Computed values

[DFT (LDA)] black P (space group Cmce), -2.25% uniaxial strain along [100]: volume = 17.6 Å³ per atom [expt.: unstrained P (Cmce): volume = 19.03 Å³/atom (293 K, diffraction)]
[BLYP] In-Sc-Au-Zn compound In3Sc2Au2Zn (space group P-4m2, no. 115) (remark: doubtful: it includes the strain energy of another functional's geometry): formation energy = -0.31 eV per atom
[DFT-HSE06] Ir-Co-Ni compound Ir2CoNi (space group C2/m, no. 12), -0.75% uniaxial strain along [100]: calculated band gap = 0.00 eV
[DFT-HSE06] barium calcium bismuth oxide BaCa4Bi2O2 (space group Pmm2, no. 25): mean distance from Ca to its 2 nearest neighbours = 2.428 Å
[DFT-PBEsol] Rb2LaAgI6 (space group P-3m1): hole mass (harmonic mean over directions) = 0.998 m_e
[DFT-r2SCAN] sodium rhodium selenide NaRhSe2 (space group R3m, no. 160): calculated band gap = 0.80 eV
[DFT-r2SCAN] Mo-Co-Rh-Ga compound MoCo5RhGa (space group Pmmm, no. 47) (remark: doubtful): mean distance from Co to its 12 nearest neighbours = 2.556 Å
[DFT-PBEsol] lithium beryllium phosphide LiBeP (space group P4/nmm, no. 129) (remark: without LO-TO splitting): highest zone-center phonon frequency = 628 cm⁻¹
[DFT-PBEsol] Sc4AsP2Te (space group Cmmm) (remark: without LO-TO splitting): highest zone-center phonon frequency = 300 cm⁻¹
[DFT-PBEsol] Ni-Pd-Zn compound Ni3PdZn8 (space group Pm-3m, no. 221): volume = 15.0 Å³ per atom
[optB88-vdW] scandium tantalum oxide Sc3TaO7 (space group C222_1, no. 20): calculated band gap = 3.48 eV
[PET-MAD-S 1.6 (machine-learned potential)] AlIn5N4As2 (space group P3m1, no. 156): elastic constant C44 = 33.18 GPa, Poisson's ratio (Hill average) = 0.326, Vickers hardness (empirical estimate) = 5.965 GPa, longitudinal speed of sound in a polycrystal = 5.015 km/s, transverse speed of sound in a polycrystal = 2.549 km/s, elastic Debye temperature = 322.4 K
[DFT-HSE06] zincblende indium monophosphide (space group F-43m, no. 216): calculated band gap = 1.39 eV [expt.: band gap = 1.34 eV (zincblende, 300 K, direct)]
[r²SCAN+D3(BJ)-ATM] LiKB2O4 (space group I-4, no. 82): mean electronic relative permittivity = 2.871, long-wavelength refractive index (mean over directions) = 1.694, birefringence (extraordinary less ordinary index) = -0.010
[DFT-PBEsol] titanium tantalum niobium carbide Ti2TaNbC4 (space group Pmmm, no. 47): formation energy = -0.84 eV per atom
[r²SCAN+rVV10] ZnMg5S2Te4 (space group Cm, no. 8): volume = 28.5 Å³ per atom
[LAK] Cu3SbS4 (space group P-43m, no. 215): density of states within about 0.2 eV of the Fermi level = 0.209 states/eV per atom
[HSE06+D3] Y2Br4ICl (space group Cm, no. 8): calculated band gap = 4.62 eV
[DFT (LDA)] Nb2Cu4TlKS8 (space group Pm, no. 6) (remark: doubtful): hole mass (harmonic mean over directions) = 1.286 m_e
[DFT-r2SCAN] hafnium scandium nitride Hf2ScN (space group P6_3/mmc, no. 194), -1.2% uniaxial strain along [11-20]: calculated band gap = 0.00 eV
[DFT-r2SCAN] pyrite-type SiN2, -1% uniaxial strain along [111] (remark: without LO-TO splitting): highest zone-center phonon frequency = 1037 cm⁻¹
[PET-MAD-S 1.6 (machine-learned potential)] Pt4Si (space group I4/m) (remark: without LO-TO splitting): highest zone-center phonon frequency = 326 cm⁻¹
[GFN1-xTB (tight binding)] Sn7Ge4Si (space group P3m1, no. 156), +2.4% biaxial strain in the (0001) plane: volume = 30.0 Å³ per atom
[DFT-PBEsol] AlPSe4 (space group I-4, no. 82) (remark: without LO-TO splitting): highest zone-center phonon frequency = 421 cm⁻¹